## CaAl2Si2 [No. 164]
LDA results
cell volume per atom: 20 Å³ per atom
expt.: volume = 21.11 Å³/atom (diffraction)

## CaBe2N2 [I4/mcm]
LDA results
theoretical band-gap energy: 2.4 eV

## RuRh3 [No. 221]
r2SCAN results
enthalpy of formation: 0.0 eV per atom

## fcc Hf
PBEsol results
elastic stiffness constant C44: 67.08 GPa
directionally averaged bare plasma frequency: 6.599 eV
bulk resistivity × MFP, directional mean: 5.906 10⁻¹⁶ Ω m²
Poisson's ratio (Voigt–Reuss–Hill average): 0.306
longitudinal sound velocity v_l (polycrystalline): 3.540 km/s
isotropic aggregate V_S: 1.872 km/s
expt.: Hf (P63/mmc): longitudinal speed of sound = 3840 m/s (polycrystal); Hf (hcp, P63/mmc): Poisson's ratio = 0.289, transverse speed of sound = 2000 m/s

## antifluorite Li2Se, under biaxial strain of +0.5% in the (001) plane
PBEsol results
hole conductivity effective mass (directional harmonic mean): 0.561 m_0
isotropic shear modulus μ (Hill approximation): 26.60 GPa
VRH Young's modulus: 63.37 GPa
energy difference ΔE with respect to the unstrained lattice: 0.195 meV per atom
mean in-plane stress σ_∥ (positive = tensile): 0.384 GPa

## ZnTe, under biaxial strain of -1.2% in the (001) plane
LDA results
theoretical band-gap energy: 1.1 eV
expt.: unstrained ZnTe (zincblende, F-43m): band gap = 2.28 eV (300 K)

## Ta2RuCu [No. 99]
r2SCAN+D3(BJ) results
enthalpy of formation: -0.1 eV per atom

## cubic SrF2 [No. 225], at a pressure of 5 GPa
PBEsol results
m_e*: 0.51 m_0

## Be2TeS [P-4m2]
PBEsol results
cell volume per atom: 18 Å³ per atom

## Al2NP [No. 160], under biaxial strain of -1.6% in the (0001) plane
PET-MAD-S 1.6+D3(BJ) (machine-learned potential) results
energy difference ΔE with respect to the unstrained lattice: 5.488 meV per atom
mean in-plane stress σ_∥ (positive = tensile): -3.790 GPa

## TiTaAl2 [No. 123]
r2SCAN results
a-axis length: 2.821 Å
c-axis lattice parameter: 8.202 Å
calculated density: 7.192 g/cc
average distance from each atom to its closest neighbor: 2.821 Å

## Sr2Sn [No. 62]
PBEsol results
a-axis length: 8.193 Å
unit cell dimension b: 5.357 Å
c-axis lattice parameter: 10.01 Å
calculated density: 4.443 g/cc
average distance from each atom to its closest neighbor: 3.346 Å
expt.: a = 8.402, b = 5.378, c = 10.078 Å (experimental column, on the paper's own axes), density = 4.29 g/cm³ (NiSiTi type, X-ray diffraction)

## Ti2AlC MAX phase [No. 194]
PBEsol results
phonon-limited basal-plane resistivity at room temperature: 8.475 μΩ cm
ρ_ph(300 K) along c: 33.42 μΩ cm
electron-phonon coupling parameter: 0.153
electronic mean free path at room temperature: 15.83 nm
expt.: resistivity = 40 μΩ cm (ceramic), resistivity = 36 μΩ cm (295 K)

## MgHg2Te3 [No. 156]
LDA results
cell volume per atom: 33 Å³ per atom

## zinc-blende CdSe [F-43m]
PBEsol results
isotropic shear modulus μ (Hill approximation): 15.30 GPa
VRH Young's modulus: 41.81 GPa
energy relative to wurtzite: -0.77 meV per atom
Poisson's ratio (Voigt–Reuss–Hill average): 0.366
longitudinal sound velocity v_l (polycrystalline): 3.592 km/s
expt.: CdSe (F-43m): Young's modulus = 53 GPa (film, on GaSb (211)B substrate, nanoindentation); CdSe (P63mc): shear modulus = 15.29 GPa (polycrystal, 295 K, from pulse-echo speeds of sound), Poisson's ratio = 0.38 (polycrystal, 295 K, from pulse-echo speeds of sound), longitudinal speed of sound = 3.86 km/s (single crystal, 300 K, piezoelectrically active mode)

## zinc-blende BAs, +4.5% uniaxial deformation along [111]
SCAN results
m_e*: 0.32 m_0

## Pd2ZrSi2 [No. 139]
r2SCAN+rVV10 results
electronic DOS in a window of about ±0.2 eV centered on the Fermi energy: 0.488 states/eV per atom

## TaTi3C4 [No. 221]
PBEsol results
longitudinal sound velocity v_l (polycrystalline): 8.661 km/s
isotropic aggregate V_S: 5.256 km/s
elastic-constant Debye temperature T_D: 797.2 K

## Be2C [No. 225]
PBEsol results
cell volume per atom: 7 Å³ per atom
expt.: volume = 6.77 Å³/atom (diffraction)

## VFe2In [No. 225]
PBEsol results
enthalpy of formation: 0.0 eV per atom

## A15 Mo3Ge [No. 223]
LDA results
cell volume per atom: 15 Å³ per atom

## beta-LiAg [No. 221]
LAK results
electronic DOS in a window of about ±0.2 eV centered on the Fermi energy: 0.294 states/eV per atom
mean Fermi velocity ⟨v_F⟩: 10.39 10⁵ m/s

## AlB3N4 [No. 8]
PET-OMAD-S (machine-learned potential) results
isotropic shear modulus μ (Hill approximation): 212.7 GPa
VRH Young's modulus: 516.1 GPa
highest zone-center phonon frequency of the computed cell: 1047 1/cm
enthalpy of mixing ΔH_mix from the P63mc end members AlN and BN: 289.4 meV per atom
Poisson's ratio (Voigt–Reuss–Hill average): 0.213
empirical-model Hv: 32.12 GPa

## Heusler TiRu2Al [Fm-3m]
LDA results
mean Fermi velocity ⟨v_F⟩: 3.464 10⁵ m/s

## rock-salt TaC [No. 225], at a pressure of 4 GPa
PBEsol results
cell volume per atom: 11 Å³ per atom
expt.: TaC (Fm-3m) at ambient pressure: volume = 11.04 Å³/atom (diffraction)

## Li2InGaTe4 [No. 82]
r2SCAN results
remark: doubtful: it includes the strain energy of another functional's geometry
enthalpy of mixing ΔH_mix from the I-42d end members LiGaTe2 and LiInTe2: 1.424 meV per atom

## CsCl-type LaZn [No. 221]
r2SCAN+SOC results
electronic DOS in a window of about ±0.2 eV centered on the Fermi energy: 0.997 states/eV per atom
mean Fermi velocity ⟨v_F⟩: 4.094 10⁵ m/s

## TaVN [No. 129]
PBEsol results
intrinsic resistivity at 300 K: 16 μΩ cm

## BaCO3 [No. 160], +4.5% strain along the [0001] axis, no transverse cell relaxation
PBE results
remark: doubtful
hole conductivity effective mass (directional harmonic mean): 2.442 m_0

## TiWC [P3m1]
PBEsol results
remark: doubtful
phonon-limited basal-plane resistivity at room temperature: 75.55 μΩ cm
ρ_ph(300 K) along c: 53.93 μΩ cm
electron-phonon coupling parameter: 0.189
electronic mean free path at room temperature: 6.649 nm

## HfIr3 [No. 221]
PET-OMAD-S (machine-learned potential) results
isotropic shear modulus μ (Hill approximation): 151.5 GPa
VRH Young's modulus: 383.5 GPa
elastic stiffness constant C11: 412.7 GPa
elastic stiffness constant C12: 203.2 GPa
elastic stiffness constant C44: 193.9 GPa
Poisson's ratio (Voigt–Reuss–Hill average): 0.266

## hcp Cd [P63/mmc], +0.8% uniaxial strain along [0001]
r2SCAN results
remark: without LO-TO splitting
maximum zone-center phonon frequency (no LO-TO splitting): 81 1/cm